DFT results

PET-OMat-S (machine-learned potential) gives the (110) face of HgTe (F-43m) (film 4.7 angstroms in thickness) a surface energy of 0.1 J/m2.
MACE-MPA-0 (machine-learned potential) predicts that AuInSb (Amm2) (remark: doubtful: it relaxed to a cell whose proportions differ from the given one's by over 8%) has a highest zone-centre vibration of the computed cell of 126.0 cm⁻¹.
PBE gives Sc(In) in ordered In0.25Ga0.25Al0.5N (R3m) (substitution level 1/4) a substitution energy of -3.8 eV.
PET-OMat-S (machine-learned potential) predicts that K3Zn2HgSb3 (R32) has a bulk modulus of 23 GPa.
PBE+U predicts that Bi(Cd) in ordered Mg0.5Cd0.25Zn0.25O (Amm2) (substitution level 1/4) has a calculated widest gap near the Fermi level of 1.901 eV and a calculated gap between filled and empty levels of 0.000 eV.
PBEsol predicts that AgAlTe2 (R-3m) has a density of states within about 0.4 eV of the Fermi level of 0.322 states/eV per atom.
PBEsol gives Ga(Al) (6-fold site) in theta-Al2O3 (C2/m) (substitution level 1/12) a substitution energy of 3.0 eV.
PBE predicts that CsKAgSbCl6 (F-43m) has a mean electron effective mass of 0.36 m_e.
LAK gives a 2D sheet of In5GaTe5Se an ionization energy of 5.7 eV.
PBEsol gives a neutral H interstitial in β-Si3N4 (P63/m) (28-atom cell, N-rich) (remark: doubtful: it includes the strain energy of another functional's geometry) a formation energy of 3.2 eV.
revPBE gives the (100) face of HfIrSi2 (Pmn21) (film 4.0 angstroms in thickness) (remark: doubtful: it includes the strain energy of another functional's geometry) a surface energy of 1.4 J/m2.
PBE0@PBE predicts that V(Mg)⁰ in a sheet of Mg2SnBr6 (27 atoms per supercell) has an electron affinity of 5.2 eV.
PBEsol gives V2Al5 (P4/mbm) a calculated band gap of 0.0 eV.
r²SCAN gives SnPb5O8 (P42212) a volume of 18 Å³/atom.
PBE predicts that a sheet of MnPtSe4 has a largest spin moment on one atom of 3.071 μB.
rSCAN gives epsilon-InSe (P-6m2) a calculated band gap of 0.7 eV. In experiments on InSe (P-6m2), the band gap is 1.31 eV (4 K, near-band-edge photoluminescence peak).